| Formula | Space group | System | Method | Remark | Result | measured |
|---|---|---|---|---|---|---|
| In2GeSiO7 | Cm | neutral Si on the Ge site (SiGe), 44 atoms per supercell | RS-DDH | - | theoretical largest energy gap near the Fermi level 5.487 eV; theoretical energy gap between occupied and unoccupied states 5.487 eV | - |
| Ca4Sn2N | - | (001) slab, film thickness ~7 Å, plane indexed on the ordered lattice, Mg replacing the outermost Ca atoms | r2SCAN meta-GGA | - | work function Φ 4.0 eV | - |
| trirutile WV2O6 | - | Sn-on-W substitution (Sn_W), 1/4 substitution | r2SCAN meta-GGA | - | lattice parameter a 4.591 Å; cell length c 8.976 Å; mean distance between the dopant and its 6 nearest neighbours 2.064 Å; lattice volume change on a per-atom basis -0.090 % | - |
| Ti6C2N | P42/mnm | - | HSE12s | - | average DOS within approximately ±0.4 eV of the Fermi level 0.420 states/eV per atom | - |
| Cd3Zn5S4Se4 | P3m1 | neutral Cd vacancy (site 2 of 3), 48-atom cell | r2SCAN meta-GGA | - | mean outward NN displacement Δr around the defect -0.265 Å; largest host-atom relaxation distance 0.329 Å | - |
| Cd6TeS4Se | Cm | - | r2SCAN meta-GGA | - | ρ_calc 5.077 g/cm^3; mean nearest-neighbour distance 2.584 Å; lattice parameter a 15.75 Å; lattice parameter b 4.282 Å; cell length c 10.16 Å; conventional-cell β 105.5 ° | - |
| chalcopyrite CuGaS2 | I-42d | - | HSE06 hybrid DFT | - | lattice parameter a 5.365 Å; cell length c 10.53 Å | a = 5.347 Å |
| Ca2CdO3 | Immm | (0 0 1) surface plane, 15.0 Å slab | HSE06 hybrid DFT | - | VBM depth below vacuum 4.1 eV | - |
| La2Y3ScTe6 | P-1 | neutral Sc-on-Y antisite (site 1 of 2), 36-atom cell, from the pure elements | DFT-LDA | doubtful: it includes the strain energy of another functional's geometry | energy of formation 0.7 eV | - |
| TbB6 | Pm-3m | (1 1 1) surface plane, 7.1 Å slab | GGA-PBEsol | - | net spin moment 0.9 μ_B/atom | - |
| Ca2Pd2CuGe3 | Pm | - | rev-vdW-DF2 | - | average DOS within approximately ±0.4 eV of the Fermi level 0.549 states/eV per atom | - |
| ZrTa2C3 | Immm | neutral B at an interstitial site (B_i), 30-atom cell, chemical potentials of the pure elements | MACE-MPA-0 (machine-learned potential) | - | energy of formation 3.2 eV | - |
| MgZrPdAg | F-43m | - | PET-MAD-S 1.6 (machine-learned potential) | - | lowest optical-branch frequency at the BZ center (negative for an imaginary mode) 81.23 1/cm | - |
| ScAgGa | P-6m2 | Pd-on-Ag substitution (PdAg), doped with 25% palladium | HSE06 hybrid DFT | - | average DOS within approximately ±0.4 eV of the Fermi level 0.403 states/eV per atom | - |
| ScZrGe4 | Amm2 | (0 1 0) surface plane, 7.6 Å slab | DFT-LDA | doubtful: it includes the strain energy of another functional's geometry | surface formation energy 1.9 J/m² | - |
| BeCdSe2 | I-42d | Ga substituting for Be, 1 in 8 | HSE06 hybrid DFT | - | theoretical largest energy gap near the Fermi level 2.273 eV; theoretical energy gap between occupied and unoccupied states 0.000 eV | - |